Compound & Space group & System & experiment & Theory & Result \\
\hline
In4P3Sb & Amm2 & -1.2% uniaxial strain along [010] & - & PBE & lattice constant a 4.329 Å; lattice constant b 8.577 Å; lattice constant c 12.35 Å; density 4.881 g/cm³; mean distance to the nearest neighbour 2.611 Å; shortest distance from P to its first shell of neighbours 2.561 Å \\
FeMnLi2O4 & I-4m2 & [110] axis strained uniaxially by +1% & - & PBE & volume 9.0 Å³/atom \\
rock salt InSb & Fm-3m & [111] axis strained uniaxially by -0.5% & - & PET-MAD-S 1.6 (machine-learned potential) & lowest optical phonon at the zone centre (negative if imaginary) 97.10 cm⁻¹ \\
Ni3In & I4/mmm & - & Ni3In (P63/mmc): Debye temperature = 297 K (single crystal, calorimetric, low-temperature specific heat) & SevenNet-l3i5 (machine-learned potential) & elastic constant C44 79.42 GPa; Poisson's ratio (Hill average) 0.357; longitudinal speed of sound in a polycrystal 4.824 km/s; transverse speed of sound in a polycrystal 2.276 km/s; elastic Debye temperature 324.3 K \\